r²SCAN+rVV10 gives Sb (Pm-3m) a volume per atom of 29 Å³ per atom. Experimentally, Sb (Pm-3m) has a volume of 31.55 Å³/atom (diffraction).

r²SCAN+rVV10 predicts that Ba4Ni3C18 (P-3m1) has a volume per atom of 13 Å³ per atom.

DFT (r2SCAN) predicts that the sodium iron selenide NaFeSe2 (Pna21) has a volume per atom of 26 Å³ per atom.

r²SCAN+rVV10 predicts that the cesium sodium lead oxide Cs3NaPb8O18 (R-3m) has a volume per atom of 21 Å³ per atom.

DFT (r2SCAN) predicts that the barium iron oxide Ba2FeO4 (C2/m) has a volume per atom of 16 Å³ per atom.

r²SCAN+rVV10 gives the sodium zinc chloride Na2ZnCl4 (I-4) a volume per atom of 27 Å³ per atom.

r²SCAN+U predicts that Br1 Ca1 Fe1 O2 (C2/m) has a volume per atom of 17 Å³ per atom.

DFT (r2SCAN) predicts that the Zr-Nb-Fe compound Zr2Nb2Fe3 (P6/mmm) has a volume per atom of 16 Å³ per atom.

DFT (r2SCAN) predicts that the ytterbium indium silicide Yb2InSi2 (P4/mbm) has a volume per atom of 22 Å³ per atom.

r²SCAN+U predicts that Fe1 O4 Rb1 Si1 (Pna21) has a volume per atom of 16 Å³ per atom.

DFT (r2SCAN) gives LiFeSi2O6 (C2/c) a volume per atom of 10 Å³ per atom. When LiFeSi2O6 (C2/c) is measured, the volume is 10.42 Å³/atom (298 K, diffraction).

DFT (r2SCAN) gives the lithium chromium nitride Li4CrN3 (Ibca) a volume per atom of 9 Å³ per atom.

hybrid DFT (HSE06) gives Rb3P7 (P41) a volume per atom of 32 Å³ per atom.

DFT-PBE predicts that Li5Sn2 (R-3m) has a volume per atom of 18 Å³ per atom. Measurements on it find a volume of 18.37 Å³/atom (diffraction).

r²SCAN+U gives the manganese titanium chloride MnTiCl5 (C2/m) a volume per atom of 25 Å³ per atom.

r²SCAN+rVV10 gives K3 S2 Se1 (Immm) a volume per atom of 33 Å³ per atom.